{"compound": "Y3AsO7", "space_group": "Cmcm", "system": "holes", "method": "HSE06 + SOC", "absolute Seebeck coefficient S(T = 900 K) at doping level N = 1e+18 cm⁻³ [uV/K]": 720, "absolute Seebeck coefficient S(T = 900 K) at doping level N = 1e+19 cm⁻³ [uV/K]": 522, "absolute Seebeck coefficient S(T = 900 K) at doping level N = 1e+20 cm⁻³ [uV/K]": 326, "absolute Seebeck coefficient S(T = 900 K) at doping level N = 1e+21 cm⁻³ [uV/K]": 149}
{"compound": "Rb5SiO4(OH)", "space_group": "#12", "method": "r²SCAN", "one-dimensional r.m.s. amplitude of vibration of rubidium atoms at 298 K [angstrom]": 0.138, "one-dimensional r.m.s. amplitude of vibration of hydrogen atoms at 298 K [angstrom]": 0.238, "one-dimensional r.m.s. amplitude of vibration of silicon atoms at 298 K [angstrom]": 0.100, "one-dimensional r.m.s. amplitude of vibration of oxygen atoms at 298 K [angstrom]": 0.135}
{"compound": "Ba2InSbSe5", "space_group": "#36", "method": "r²SCAN", "NLO coefficient d_powder [pm/V]": 6.08, "maximum SHG coefficient d for parallel pump and harmonic polarizations [pm/V]": 10.9, "Miller's rule coefficient Δ [pm/V]": 0.021}
{"compound": "perovskite LuCrO3", "method": "r2SCAN+U", "average on-site force constant of Lu [N/m]": 236, "average on-site force constant of Cr [N/m]": 381, "average on-site force constant of O [N/m]": 217}
{"compound": "Ba2OI2", "space_group": "#72", "method": "r2SCAN+rVV10", "high-frequency edge of the phonon DOS [1/cm]": 399, "average phonon frequency ⟨ω⟩ [1/cm]": 123, "θD (from mean phonon frequency) [K]": 236, "widest phononic band gap [1/cm]": 85, "zero-point vibrational energy (ZPVE) [meV atom⁻¹]": 22.9, "constant-volume specific heat capacity at 298 K [J g⁻¹ K⁻¹]": 0.219}
{"compound": "gadolinium scandium oxide GdScO3", "space_group": "#148", "system": "at 600 kelvin", "method": "r²SCAN", "frequency at which the normalised accumulated lattice thermal conductivity reaches 50% [1/cm]": 55, "frequency at which the normalised accumulated lattice thermal conductivity reaches 90% [1/cm]": 210}
{"compound": "Cu(AsF6)2", "space_group": "P-1", "system": "at 300 K", "method": "r2SCAN+rVV10", "b-axis lattice thermal conductivity [W/m-K]": 2.5}
{"compound": "gadolinium vanadium oxide GdVO4", "space_group": "#141", "system": "at 300 kelvin", "method": "r²SCAN", "κ_lat (a axis) [W/m-K]": 7.5, "b-axis lattice thermal conductivity [W/m-K]": 7.5, "κL along c [W/m-K]": 9.3, "measured": "thermal conductivity = 8.5 W/(m K) (in the basal plane, 295 K, quasi-one-dimensional flash method), thermal conductivity = 12.3 W/(m K) (along c, 300 K, steady-state longitudinal heat flow)"}